At the phonons alone in PBEsol, at 300 K level, LaMgRhIn₄ (#123) shows an electronic mean free path ℓ at T = 300 K of 11.6 nm. According to r2SCAN+rVV10, PbI2 (Pnma) has a net magnetization of 0.00 Bohr magnetons per atom. According to DD-r2SCANH with spin-orbit coupling, Rb2PdSe2 (Immm) has a DD-r²SCANH direct–fundamental gap difference Eg,dir − Eg of 0.59 eV. At the linear response in PBEsol level, BaIr₂P₂ (#139) shows an electron-phonon mass enhancement parameter λ of 0.56. As measured, Li2O2 (P63/mmc) has a volume of 8.37 Å³/atom (diffraction). According to HSE06, Li₂O₂ (#187) has a mean atomic volume of 8.2 Å^3/atom. At the r²SCAN level, KLiCa₂(PO₄)₂ (#147) shows a mean atomic volume of 12.2 Å^3/atom. According to HSE06, Ca₂YH₂F₅ (#156) has a computed Eg^dir of 3.71 eV. At the r²SCAN level, CuRuO₂ (#166) shows a ρ of 7.27 g/cm³, a decomposition energy ΔEd (compound minus competing phases) of 141 meV atom⁻¹, a cohesive energy Ec of 4.72 eV per atom and a DOS at EF of 0.32 per eV per atom. When MgB4 (Pnma) is measured, the volume is 9.04 Å³/atom (diffraction). According to r²SCAN, MgB₄ (#12) has a mean atomic volume of 8.9 Å^3/atom. According to r2SCAN+rVV10, BaMg₂Bi₂ (#164) has a maximum eigenvalue of the hole effective-mass tensor of 0.60 m_e, a splitting between the top two valence bands at the VBM of 0.00 eV, a smallest vertical gap to the next band up among states near the conduction band edge of 0.34 eV, a minimum VB1–VB2 splitting over states near the VBM of 0.00 eV, an averaged effective mass of the heavier carrier type (electron or hole) of 0.40 m_e and a contrast in directionality between electrons and holes of 4.0. According to HSE06 with spin-orbit coupling, CaPb₂As₂ (#164) has a HSE06+SOC band gap of 0.00 eV, an E_inv (HSE06, negative for inverted bands) of -0.05 eV and a topological energy gap from the HSE06 hybrid functional of 0.00 eV. At the r2SCAN+rVV10 level, TeBr2Cl2 (P2/c) shows a heat of formation of -0.59 eV per atom. At the r2SCAN+rVV10 level, Rb3In2As3 (P-62m) (element: In) shows a principal EFG component Vzz at In of 26.79 10²¹ V/m², an asymmetry parameter of the electric field gradient at the indium site of 0.00, a magnitude of e²qQ/h for ¹¹⁵In of 500.03 MHz and a frequency of the highest ¹¹⁵In nuclear quadrupole resonance transition of 83.34 MHz. According to r2SCAN+rVV10, KVCl₆ (#15) has a net magnetization of 0.00 Bohr magnetons per atom. At the r2SCAN+rVV10 level, Re₃Se₄Cl (#2) shows a mean atomic volume of 22.2 Å^3/atom. At the r²SCAN level, Zr6RuTe2 (P-62m) shows a net magnetization of 0.00 Bohr magnetons per atom. At the Boltzmann equation in PET-MAD (on a structure that the potential relaxed and DFT didn't) level, MgZn₂P₂ (#164) (temperature: 300, grain: 50) shows a Λ at κ_cum/κL = 0.5 (MLP-based phonon BTE, 300 K) of 15.2 nm and a direction-averaged κL for 50 nm grains at 300 K from the phonon BTE with an MLIP of 2.1 W/(m K). According to r2SCAN's bands fitted to HSE06's (with spin-orbit coupling), CuZn2AlS4 (I-42m) (temperature: 300, bands: hse06, carriers: holes, doping: 19) has a HSE06 band gap of the underlying bands, including spin–orbit coupling of 3.08 eV. According to PBEsol, Ti₂W₃Tc (#123) has a bulk resistivity at room temperature of 8.1 uOhm cm. At the r2SCAN+rVV10 level, BaI₄ (#4) shows a ρ of 4.91 g/cm³ and a cohesive energy Ec of 2.84 eV per atom. According to r²SCAN, PdPt (#194) has a net magnetization of 0.39 Bohr magnetons per atom. According to r²SCAN, ScOCl (#129) has a computed bandgap of 4.47 eV. At the HSE06 level, K₅LiO₂S (#123) shows a computed bandgap of 2.52 eV. According to HSE06, CuGa₂Te₃I (#8) has a computed bandgap of 1.32 eV. At the PBEsol level, Pa₂Ir₃Al₉ (#63) shows a heat of formation of -0.67 eV per atom. In experiments on V2O5 (Pmmn), the static permittivity is 13.84. At the r2SCAN+rVV10 level, B-V₂O₅ (#15) shows a static k value of 83.5. According to r²SCAN, TlSbSe₂ (#166) has a ρ of 6.97 g/cm³ and a cohesive energy Ec of 2.81 eV per atom. According to r2SCAN+rVV10, Hg3(BO3)F (R3m) has a heat of formation of -1.25 eV per atom. According to r2SCAN+rVV10, Pb₃(AsO₄)₂ (#166) (remark: without LO-TO splitting) has a highest Γ-point phonon frequency of 842 cm^-1. At the vdW-DF3-opt2 level, Ti₂O₃F₂ (#65) shows a mean atomic volume of 12.8 Å^3/atom. In the lab, InBr (Cmcm) shows a volume of 32.67 Å³/atom (diffraction). According to HSE06+D3, InBr (#198) has a mean atomic volume of 32.8 Å^3/atom. At the HSE06 level, Hg₃ZrSe₂Br₆ (#15) shows a computed bandgap of 3.10 eV.